First-principles data

Compound  Space group  Case  measured  Theory  Mean atomic volume [Å³/atom]
LaRuSbO6  P312  -  -  DFT-r2SCAN  14
TiVW2  Immm  -  -  DFT-r2SCAN  15
YCr(BO3)2  R-3  -  -  r²SCAN+U  10
GaAl3As4  P-43m  -  -  DFT-r2SCAN  23
AlTi2O5  C2/m  -  -  DFT-HSE06  11
MgGe2O5  Pbam  -  -  DFT-r2SCAN  10
Cs4P2Se9  C2/c  -  -  DFT-r2SCAN  37
LaGaSe2  Pm  -  -  DFT-HSE06  25
Ga3SiCN3  P3m1  without spin polarization  -  HSE06+D3  11
Cu2HgIn2S5  Cm  -  -  DFT-HSE06  22
Cu2MgSiSe4  Pmn21  -  volume 21.98 Å³/atom (293 K, diffraction)  DFT-r2SCAN  22
Sr2Bi4Ti5O18  P1  -  -  DFT-HSE06  13